formula & space group & system & method & remark & result & measured \\
\hline
Cu2 O1 & Pn-3m, No. 224 & - & r2SCAN+D3(BJ) & - & ν_VRH 0.487; speed of sound (longitudinal, polycrystalline) 4.637 km s⁻¹; polycrystalline shear wave velocity 0.736 km s⁻¹; ΘD (elastic) 107.5 K & Poisson's ratio 0.454 (single crystal, ultrasonic), longitudinal speed of sound 4.5 km/s (single crystal), Debye temperature 187.8 K (cubic, single crystal, 293 K, from elastic constants, from Hill average of single-crystal elastic constants, ultrasonic pulse) \\
Mn2 Na1 O9 Si3 & P-1, No. 2 & - & PBE+U & - & unit-cell parameter a 6.588 Å; unit cell dimension b 7.244 Å; cell length c 7.498 Å & - \\
Br4 In1 Na1 & P3m1, No. 156 & under uniaxial strain of -1.5% in the [11-20] direction & SevenNet-l3i5+D3(BJ) (machine-learned potential) & without LO-TO splitting & maximum zone-center phonon frequency (no LO-TO splitting) 186 cm-1 & - \\
Cr1 Cu1 O1 S1 & Pm, No. 6 & - & GGA-PBEsol & - & formation energy -0.83 eV per atom & - \\
Mo1 S2 Ta1 Te2 & P3m1, No. 156 & - & r2SCAN+rVV10 & - & density of states within about 0.2 eV of the Fermi energy 0.557 states/eV per atom & - \\
Al3 B5 C1 & Amm2, No. 38 & - & GGA-PBE & - & largest Al–ligand distance in the first coordination shell 2.481 Å & - \\
GeSe & - & sheet & rev-vdW-DF2 & - & electron affinity χ 3.54 eV & - \\
α-Co & - & - & GGA-PBE & - & volume 10.8 Å³ per atom & volume 11.07 Å³/atom (diffraction) \\
Ca1 Fe4 Hf1 & P-6m2, No. 187 & ISPIN = 1 & GGA-PBE & doubtful & cell length c 8.179 Å; theoretical density 8.663 g/cm³ & - \\
ordered W0.5Mo0.5SSe & P-6m2, No. 187 & (0001) biaxial strain, ε = +3% & B3PW91 & - & theoretical band-gap energy 0.81 eV & W0.5Mo0.5SSe (alloy, P63/mmc): optical gap 1.74 eV (nanostructure, UV-Vis absorbance) \\
C1 Mo1 Si1 & I4mm, No. 107 & - & GGA-PBEsol & - & volume 11.4 Å³ per atom & - \\
cubic CsPbBr3 & Pm-3m & - & AM05 & - & electron effective mass m* 0.21 mₑ & - \\
Cu1 I4 In1 & R-3m, No. 166 & - & r²SCAN & doubtful: it includes the strain energy of another functional's geometry & formation energy -0.43 eV per atom & - \\
ordered Sn0.5Si0.5O2 & P2_1, No. 4 & (100) biaxial strain, ε = -0.8% & GGA-PBE & - & unit-cell parameter a 7.642 Å; unit cell dimension b 7.526 Å; cell length c 7.536 Å; theoretical density 3.230 g/cm³; nearest-neighbor distance averaged over all atoms 1.743 Å; minimum distance from Si to its nearest neighbors 1.626 Å & - \\
Cu1 Ti1 & P-6m2, No. 187 & - & GGA-PBE & - & formation energy 0.10 eV per atom & Cu1 Ti1 (P4/nmm): formation enthalpy -19.2 kJ/mol (powder, high-temperature calorimetry) \\
Cd1 La2 O6 Si1 & P4/mmm, No. 123 & - & GGA-PBEsol & - & formation energy -2.51 eV per atom & - \\
O6 Pb1 Sr1 Ti2 & Pmm2, No. 25 & - & GGA-PBEsol & doubtful: it includes the strain energy of another functional's geometry & formation energy -2.77 eV per atom & - \\
C2 Co3 Mg2 Ni3 & P-4m2, No. 115 & (001) biaxial strain, ε = +3% & MACE-MPA-0 (machine-learned potential) & - & volume 11.3 Å³ per atom & - \\
Ag1 I1 & - & isolated sheet & GGA-PBEsol & - & electron affinity χ 3.51 eV & - \\
TiPt2CoSi4 & Pm & - & MACE-MPA-0 (machine-learned potential) & - & volume 14.5 Å³ per atom & - \\
Ag1 Li2 Sn2 & I4_1/amd, No. 141 & - & PBEsol+D3 & doubtful: it includes the strain energy of another functional's geometry & formation energy -0.34 eV per atom & - \\
Br1 Ca2 Cl1 H2 & P4mm, No. 99 & (001) biaxial strain, ε = -3% & optB88-vdW & - & theoretical smallest direct gap 4.090 eV & - \\
Co1 Cu3 Ni2 & Pmmm, No. 47 & under uniaxial strain of -2% in the [010] direction & EAM (force field) & - & volume 11.4 Å³ per atom & - \\
O6 Sn1 Sr2 Ti1 & I4/m, No. 87 & under 2 GPa pressure & GGA-PBE & - & theoretical band-gap energy 2.91 eV & - \\
Au3 In4 P7 & R3m, No. 160 & - & PBE+D3(BJ) & doubtful: it includes the strain energy of another functional's geometry & formation energy 0.04 eV per atom & - \\
Al1 As6 B5 & P-62m, No. 189 & - & PBE+D3(BJ) & - & formation energy 0.48 eV per atom & - \\
SeBr & Aea2 & at 2 GPa & HSE06@PBE & - & theoretical smallest direct gap 2.004 eV & - \\
ordered Al0.25In0.75P & P-43m, No. 215 & - & LDA & - & volume 23.4 Å³ per atom & - \\
L12 Pt3Fe & Pm-3m & - & GGA-PBE & not the ground state & density of states within about 0.2 eV of the Fermi energy 1.123 states/eV per atom; ⟨vF⟩ 3.035 10⁵ m/s; spin polarization near EF -35.99 %; max. atomic spin moment ms 3.246 μB & ordered moment 3.3 μB (for Fe) \\
Hf1 Pt1 S2 Se2 & Pm, No. 6 & under uniaxial strain of -3% in the [010] direction & HSE06@PBE & - & theoretical smallest direct gap 1.069 eV & - \\
ordered Sn0.25Ge0.25Si0.5O2 & Amm2, No. 38 & - & PBE0@PBE & - & theoretical band-gap energy 4.42 eV & - \\
Ga2 Se2 Te1 & - & isolated sheet & LDA & - & unit-cell parameter a 3.718 Å; nearest-neighbor distance averaged over all atoms 2.564 Å; thickness d from the bottommost to the topmost atom 6.434 Å & - \\